C18H10Cl2 (P-1): calculated and measured properties

Volume
- experiment: 10.80 Å³/atom (293 K, diffraction)
- calculated, r²SCAN+D3(BJ)-ATM: 10.4 Å³/atom
- calculated, HSE06+D3: 10.72 Å³/atom
- calculated, rVV10: 10.28 Å³/atom
- calculated, r²SCAN+D3(BJ): 10.27 Å³/atom
- calculated, HSE06+D3(BJ): 10.41 Å³/atom
- calculated, r²SCAN+rVV10: 10.17 Å³/atom